{"formula": "Ca4Cu", "sg": "Pm-3m", "xc": "DFT-LDA", "formation energy [eV per atom]": 0.0}
{"formula": "carbon ditelluride", "sg": "Pa-3", "case": "at 6 GPa", "xc": "r2SCAN+D3(BJ)", "lowest optical phonon at the zone centre (negative if imaginary) [cm⁻¹]": 29.58}
{"formula": "LuCuSi", "sg": "P63mc", "case": "+2% biaxial strain in the (0001) plane", "experiment": "unstrained LuCuSi (P63/mmc): volume 17.33 Å³/atom (diffraction)", "xc": "PET-OMat-S (machine-learned potential)", "volume [Å³ per atom]": 17}
{"formula": "Ti2Bi", "sg": "I4/mmm", "xc": "PET-MAD-S 1.6 (machine-learned potential)", "formation energy [eV per atom]": -0.2}